{"formula": "Al3PAs2", "sg": "P3m1", "case": "(11-20) surface, 4.0 Å film", "xc": "PBE", "ionization potential (IP) [eV]": 5.8}
{"formula": "Co3Ni2Si10(100)", "sg": "C2/m, no. 12", "case": "10.9-Å-thick slab", "xc": "r²SCAN+rVV10", "electron work function [eV]": 5.1}
{"formula": "CrTaSe4", "sg": "Pmn2_1, no. 31", "case": "2D sheet, thickness of 2 layers", "xc": "PBE", "density of states within about 0.2 eV of the Fermi energy [states/eV per atom]": 0.288, "spin polarisation of the electronic states near the Fermi level [%]": 12.66, "maximum spin magnetic moment on a single atom [Bohr magnetons]": 3.094}
{"formula": "rock-salt sodium bromide", "case": "substitutional Li impurity at the Na site (LiNa), 1 out of 16", "xc": "PBEsol", "energy of substitution [eV]": 0.1}
{"formula": "Ru3Ga(0001)", "sg": "P6_3/mmc, no. 194", "case": "8.6-Å-thick slab", "xc": "LDA (VWN)", "remark": "doubtful: it includes the strain energy of another functional's geometry", "surface energy per unit area [J m-2]": 2.1}
{"formula": "YCBr", "sg": "C2/m", "xc": "PBE+D3(BJ)", "unit-cell parameter a [angstrom]": 6.935, "lattice constant b [angstrom]": 3.750, "cell length c [angstrom]": 9.930, "volumetric mass density [g/cm³]": 4.719, "average nearest-neighbor distance [angstrom]": 2.174, "β angle of the conventional unit cell [°]": 99.72, "experiment": "a = 6.953 Å (on the paper's own axes)"}
{"formula": "Zr2HfSiO8", "sg": "Cmm2, no. 35", "case": "neutral O monovacancy (VO) (site 2 of 4), supercell of 24 atoms", "xc": "HSE06", "computed largest gap near E_F [eV]": 1.944, "computed highest occupied to lowest unoccupied eigenvalue gap [eV]": 0.980}
{"formula": "thallium bismuth telluride (TlBiTe2)", "sg": "R-3m, no. 166", "xc": "PBE", "unit-cell parameter a [angstrom]": 4.582, "cell length c [angstrom]": 24.18, "experiment": "a = 4.526, c = 23.12 Å (X-ray diffraction)"}
{"formula": "MgZn4O5", "sg": "C2/m", "case": "(100) surface, 8.7 Å film", "xc": "HSEsol", "computed bandgap energy [eV]": 0.8, "experiment": "Mg0.2Zn0.8O (wurtzite, P63mc): band gap 3.58 eV (film, 300 K, UV-Vis transmittance and reflectance)"}
{"formula": "beta-Ga2O3", "sg": "C2/m", "case": "(100) surface, 11.9 Å film", "xc": "PBEsol+D3(BJ)", "remark": "doubtful: it includes the strain energy of another functional's geometry", "surface energy per unit area [J m-2]": 1.0}
{"formula": "ZrSnS4", "sg": "Imma", "xc": "HSE06@PBE", "computed smallest direct gap [eV]": 1.163}
{"formula": "Zn2PBr", "sg": "P3m1, no. 156", "case": "2D sheet, 1-layer slab", "xc": "PBE+D3(BJ)", "computed bandgap energy [eV]": 0.4}